We ran vdW-DF-cx on C11b CuHf2 and found that its energy of formation is -0.17 eV per atom. When Mn2CaO4 in Pbcm is calculated with optB86b-vdW, the longitudinal speed of sound is 6.71 km/s, the transverse speed of sound is 3.89 km/s and the Debye temperature is 578 K. When Ag2RbSbS4 in P3221 (on the r2SCAN+rVV10 structure) is calculated with PBEsol-1/2, the theoretical least direct gap is 1.58 eV. We ran HSEsol on rhombohedral CsGeCl3 in R3m and found that its volume is 31.2 Å³ per atom. In the lab, GaTlSe2 (C2/c) shows a volume of 28.00 Å³/atom (diffraction). When monoclinic GaTlSe2 is calculated with rVV10 (remark: it relaxed far from the starting structure), the volume is 29.0 Å³ per atom. Measurements on Bi2Fe4O9 (Pbam) find a volume of 13.34 Å³/atom (diffraction). We ran BEEF-vdW on Bi2Fe4O9 in Pbam and found that its volume is 14.2 Å³ per atom. Experimentally, Hf2SnC (P63/mmc) has a Young's modulus of 237 GPa (211 MAX phase). We ran r2SCAN+D3 on Hf2SnC MAX phase in P63/mmc and found that its isotropic shear modulus is 96.9 GPa, its isotropic Young's modulus is 240 GPa, its isotropic Poisson's ratio is 0.237, its elastic constant C11 is 266 GPa, its elastic constant C12 is 67.3 GPa and its elastic constant C13 is 109 GPa. Experiment gives W18O49 (P2/m) a formation enthalpy of -13800 kJ/mol (monoclinic). We ran B3LYP on W18O49 in P2/m and found that its energy of formation is -2.30 eV per atom. We ran r2SCAN+rVV10, corrected for spin-orbit coupling on WCeO4Cl in Pc and found that its energy of formation is -2.87 eV per atom. When ZrI3 in Pmmn is calculated with HSE06, corrected for spin-orbit coupling, the theoretical least direct gap is 1.14 eV. When D8m Mo5Si3 is calculated with LDA, the net moment is 0.00 μB per atom. We ran rVV10 on Gd3Ga5O12 in Ia-3d (remark: in its own antiferromagnetic order) and found that its net moment is 0.00 μB per atom. When Heusler SnMnRh2 is calculated with r2SCAN, the cohesive energy is 4.94 eV per atom. Experiment gives MnIrSn (F-43m) a = 6.182 Å (diffraction). When MnIrSn in F-43m is calculated with optB88-vdW, the lattice constant a is 6.141 Å. Experimentally, InTlTe2 (I4/mcm) has a band gap of 0.86 eV (indirect). When tetragonal InTlTe2 in I4/mcm is calculated with PBE0, the theoretical band gap is 1.75 eV. As measured, In6S7 (P21/m) has a band gap of 0.64 eV (single crystal, electrical conductivity and Hall coefficient against temperature). We ran PBEsol-1/2 on In6S7 in P21/m (on the r2SCAN structure) and found that its theoretical least direct gap is 1.07 eV. Experiment gives Cs2Ag2TiS4 (P42/mcm) an optical gap of 2.44 eV (at an unstated temperature, from optical measurements). When Cs2Ag2TiS4 in P42/mcm (on the r2SCAN+rVV10 structure) is calculated with G₀W₀@r2SCAN, the theoretical band gap is 2.88 eV. When MnBi2Te4 in R-3m is calculated with BEEF-vdW, the elastic constant C33 is 16.3 GPa, the elastic constant C44 is 10.1 GPa and the elastic constant C66 is 17.6 GPa. We ran vdW-DF2 on Al3Ni2Ce in P6/mmm and found that its net moment is 0.00 μB per atom. Measurements on NaBaP3O9 (P212121) find a = 5.785, b = 11.055, c = 12.278 Å (diffraction, on the paper's own axes). We ran PBE+D3 on NaBaP3O9 in P212121 and found that its lattice constant a is 5.776 Å, its lattice constant b is 11.108 Å and its lattice constant c is 12.320 Å. When rhombohedral perovskite CsGeBr3 is calculated with HSE06+D3, the theoretical least direct gap is 1.40 eV. When BiTl2P2S7 (C2/c) is measured, the volume is 25.30 Å³/atom (175 K, diffraction). When BiTl2P2S7 in C2/c is calculated with r2SCANh, the volume is 26.6 Å³ per atom. We ran HSE06+D3 on In2EuAs2 in P63/mmc and found that its energy of formation is -0.75 eV per atom. In the lab, ZnSb (Pbca) shows a formation enthalpy of -3.6 kcal/mol (298 K). We ran r2SCANh on orthorhombic ZnSb in Pbca and found that its energy of formation is -0.10 eV per atom. When Be2B (Fm-3m) is measured, the shear modulus is 123 GPa (ceramic, ultrasonic velocity). When antifluorite Be2B in Fm-3m is calculated with B3LYP, the isotropic shear modulus is 103 GPa, the isotropic Young's modulus is 251 GPa, the isotropic Poisson's ratio is 0.218, the elastic constant C11 is 240 GPa, the elastic constant C12 is 102 GPa and the elastic constant C13 is 102 GPa. We ran vdW-DF-cx on OsCa3LiO6 in R-3c and found that its energy of formation is -2.42 eV per atom. Experiment gives CuSe3Br (Pmna) a = 14.363, b = 4.488, c = 7.696 Å (diffraction, on the paper's own axes). When CuSe3Br in Pmna is calculated with r2SCANh, the lattice constant a is 14.348 Å, the lattice constant b is 4.827 Å and the lattice constant c is 7.573 Å. We ran AM05 on h-MnHoO3 and found that its bulk modulus is 165 GPa. We ran revPBE+D3 on spinel-type K2CdC4N4 and found that its isotropic shear modulus is 2.64 GPa, its isotropic Young's modulus is 7.44 GPa, its isotropic Poisson's ratio is 0.407, its elastic constant C11 is 18.7 GPa, its elastic constant C12 is 10.7 GPa and its elastic constant C13 is 10.7 GPa. As measured, TlI (Pm-3m) has a volume of 36.99 Å³/atom (diffraction). When CsCl-type TlI in Pm-3m is calculated with RPBE, the volume is 43.9 Å³ per atom. Experimentally, Cu2GeS3 (Cc) has a longitudinal speed of sound of 5.66 km/s (298 K, ultrasonic) and a Debye temperature of 254 K (300 K). We ran r2SCAN on monoclinic Cu2GeS3 in Cc and found that its longitudinal speed of sound is 5.41 km/s, its transverse speed of sound is 2.87 km/s and its Debye temperature is 359 K. When AgLaSb2 in P4/nmm is calculated with revPBE+D3, the energy of formation is -0.78 eV per atom.